Calculated properties

Crystal	Symmetry	System	Theory	Atomic volume [Å³ per atom]	observed
triclinic C8H7BrO2	P-1, triclinic	biaxial ε∥ = -2%, (001) plane	r2SCAN+D3(BJ)	10.2	unstrained C8H7BrO2 (P-1): volume 10.70 Å³/atom (173 K, diffraction)